First-principles data

GGA-PBE gives t-Te (-1.5% biaxial strain in the (10-10) plane) (remark: without LO-TO splitting) a highest optical phonon frequency at Γ of 132 cm-1. As measured, unstrained Te (P3221) has a highest zone-centre phonon of 142 cm⁻¹ (Raman).
PET-OMat-S (machine-learned potential) gives NbBSn2 (space group R3m) (remark: without LO-TO splitting) a highest optical phonon frequency at Γ of 436 cm-1.